DFT results

Compound, Space group, Case, Method, Result, expt.
clinopyroxene MgGeO3 (001), -, d_slab = 5.1 Å, PW91, VBM depth below vacuum 6.21 eV, -
Ni-Ga compound Ni3Ga, Pm-3m, "(111) face, d_slab = 6.1 Å", PBEsol, mean NN distance 2.453 Å; geometric slab thickness excluding atomic radii 4.230 Å; separation of the closest pair of atoms 2.443 Å, -
TiHf3C2N2 (110), P4mm, d_slab = 11.4 Å, vdW-DF-C09, mean density of states in a window of roughly ±0.2 eV centred on E_F 0.237 states/eV per atom, -
titanium chromium nitride (TiCrN2), P4/mmm, "(110) face, d_slab = 4.2 Å", PBEsol, surface energy σ 1.35 J m⁻², -
ordered InSe0.75S0.25, C2/m, -, PBE+D3(BJ), formation energy per atom -0.50 eV atom⁻¹, -
alpha-GeSe, Pnma, "sheet, 2 layers", rev-vdW-DF2, VBM depth below vacuum 4.72 eV, "GeSe (orthorhombic (GeS-type, Pnma)): ionisation energy = 5.47 eV (photoemission)"
tetragonal GeS2, I-42d, "(110) surface, 11.8 Å film", PBEsol, surface energy σ 0.60 J m⁻², -
magnesium zinc oxide (Mg4Zn3O7), C2/m, -, r2SCAN+D3(BJ)-ATM, calculated E_g^dir 3.734 eV, -